{"formula": "Al3GaP3Sb", "sg": "Amm2", "xc": "SOGGA", "volume [Å³ per atom]": 22.2}
{"formula": "barium selenite (BaSeO3)", "sg": "P2_1/m", "xc": "PET-OMat-S+D3(BJ) (machine-learned potential)", "volume [Å³ per atom]": 17.8}
{"formula": "Ir5Re", "sg": "Cmmm", "case": "(001)-plane biaxial strain: +3%", "xc": "DFT (r2SCAN)", "volume [Å³ per atom]": 14.8}
{"formula": "NdPdGa6", "sg": "P4/mmm", "xc": "optPBE-vdW", "volume [Å³ per atom]": 19.6}
{"formula": "Cr2Mo3VW2", "sg": "I4mm", "xc": "hybrid DFT (HSE06)", "volume [Å³ per atom]": 14.2}
{"formula": "S2Se3Sn5", "sg": "I4/mmm", "xc": "r2SCAN50", "volume [Å³ per atom]": 27.5}
{"formula": "HfN6VZr4", "sg": "P3m1", "xc": "DFT-PBEsol", "remark": "not the ground state; doubtful", "volume [Å³ per atom]": 11.2}
{"formula": "GeNb4Ni4Si3", "sg": "I4mm", "xc": "MACE-MPA-0 (machine-learned potential)", "volume [Å³ per atom]": 14.0}
{"formula": "AgCuSc2Se4", "sg": "Cm", "case": "at 1.5 GPa", "xc": "DFT (r2SCAN)", "volume [Å³ per atom]": 21.7}
{"formula": "B8HfV3", "sg": "P6/mmm", "xc": "r2SCAN+D3(BJ)", "volume [Å³ per atom]": 8.2}
{"formula": "Be3Cd2S2Te3", "sg": "R3m", "xc": "PET-OMAD-S+D3(BJ) (machine-learned potential)", "volume [Å³ per atom]": 22.3}
{"formula": "InMg2NaS2Se2", "sg": "Fmm2", "xc": "vdW-DF3-opt2", "volume [Å³ per atom]": 26.4}
{"formula": "Co4Cu4MnNiPt2", "sg": "I4/mmm", "xc": "MACE-MPA-0 (machine-learned potential)", "volume [Å³ per atom]": 12.6}
{"formula": "bismuth ferrite (BiFeO3)", "sg": "R-3c", "experiment": "BiFeO3 (R3c): volume = 12.47 Å³/atom (295 K, diffraction)", "xc": "vdW-DF-cx", "remark": "doubtful", "volume [Å³ per atom]": 11.4}
{"formula": "Cs2LiInCl6", "sg": "P-3m1", "experiment": "Cs2LiInCl6 (R-3m): volume = 28.02 Å³/atom (diffraction)", "xc": "DFT-PBEsol", "volume [Å³ per atom]": 28.1}
{"formula": "RuSn2", "sg": "I4/mcm", "experiment": "volume = 19.37 Å³/atom (diffraction)", "xc": "r2SCAN+rVV10", "volume [Å³ per atom]": 19.3}
{"formula": "CN3NbZr3", "sg": "Amm2", "xc": "DFT-PBEsol", "volume [Å³ per atom]": 11.7}
{"formula": "Al2AsCuSe2", "sg": "I-4m2", "xc": "PET-OMat-S (machine-learned potential)", "volume [Å³ per atom]": 22.6}
{"formula": "AlHO3Sr2", "sg": "I4mm", "case": "at 3 GPa", "xc": "DFT (r2SCAN)", "volume [Å³ per atom]": 12.6}
{"formula": "Br6CdCsGa", "sg": "P312", "xc": "DFT-PBEsol", "volume [Å³ per atom]": 36.6}
{"formula": "InN4Sc3", "sg": "P-43m", "xc": "hybrid DFT (HSE06)", "volume [Å³ per atom]": 14.6}
{"formula": "calcium oxide (CaO)", "experiment": "volume = 13.94 Å³/atom (298 K, diffraction)", "xc": "r2SCAN+D3(BJ)", "volume [Å³ per atom]": 13.6}
{"formula": "Hg4MgS4Te", "sg": "Imm2", "xc": "HISS", "volume [Å³ per atom]": 26.4}
{"formula": "CuIr2Rh", "sg": "P4mm", "xc": "WC", "volume [Å³ per atom]": 13.5}
{"formula": "CdHg4SSe4", "sg": "I-4m2", "xc": "HISS", "volume [Å³ per atom]": 28.0}
{"formula": "SnGe5S2Te4", "sg": "Cm", "case": "-2% uniaxial strain along [100]", "xc": "DFT (r2SCAN)", "remark": "doubtful: the cells may differ in a second way, such as a distortion that only some of them made, so their differences needn't come from the stated change", "volume [Å³ per atom]": 27.8}
{"formula": "HfMg10Zr", "sg": "C2/m", "xc": "optB86b-vdW", "volume [Å³ per atom]": 21.9}
{"formula": "wurtzite zinc telluride", "experiment": "volume = 27.59 Å³/atom (diffraction)", "xc": "MACE-MPA-0 (machine-learned potential)", "volume [Å³ per atom]": 29.9}
{"formula": "NbWCN", "sg": "Pmn21", "xc": "DFT (r2SCAN)", "volume [Å³ per atom]": 10.7}
{"formula": "C2HfSi", "sg": "Pmc2_1", "case": "(001)-plane biaxial strain: -3.6%", "xc": "PET-OMAD-S (machine-learned potential)", "volume [Å³ per atom]": 12.1}
{"formula": "Al6NP5", "sg": "P3m1", "xc": "GFN1-xTB (tight binding)", "volume [Å³ per atom]": 20.1}
{"formula": "Mo3N", "sg": "P-6m2", "xc": "DFT (r2SCAN)", "volume [Å³ per atom]": 13.1}